Computed values

Experiment gives Si (Ia-3) a Debye temperature of 517 K (polycrystal, calorimetric, low-temperature heat capacity). Experiment gives Si (Fd-3m) a transverse speed of sound of 5.35 km/s (298 K, isotropic average from elastic moduli). When Si (space group Ia-3) is calculated with MACE-MPA-0 (machine-learned potential), the transverse speed of sound in a polycrystal is 4.441 km/s and the elastic Debye temperature is 552.8 K.
We ran LDA on VTiN$_2$ (space group No. 164) and found that its transverse speed of sound in a polycrystal is 5.851 km/s and its elastic Debye temperature is 932.9 K.
We ran GGA-PBE on WMo (space group Cmmm) and found that its transverse speed of sound in a polycrystal is 3.022 km/s and its elastic Debye temperature is 399.0 K.
When bismuth niobate (space group No. 65) is calculated with GGA-PBE, the transverse speed of sound in a polycrystal is 2.789 km/s and the elastic Debye temperature is 380.9 K.
When ordered In$_{0.75}$Ga$_{0.25}$P (space group No. 8) is calculated with GGA-PBEsol, the transverse speed of sound in a polycrystal is 2.777 km/s and the elastic Debye temperature is 319.4 K.
When SnSi3O8 (space group P2/m) is calculated with GGA-PBE, the transverse speed of sound in a polycrystal is 5.494 km/s and the elastic Debye temperature is 869.4 K.
We ran r²SCAN on FeAsI (space group No. 31) and found that its transverse speed of sound in a polycrystal is 2.947 km/s and its elastic Debye temperature is 358.8 K.
As measured, YAlO3 (perovskite structure, Pnma) has a transverse speed of sound of 4.57 km/s (polycrystal). When yttrium orthoaluminate (space group No. 74) is calculated with LDA, the transverse speed of sound in a polycrystal is 4.450 km/s and the elastic Debye temperature is 690.7 K.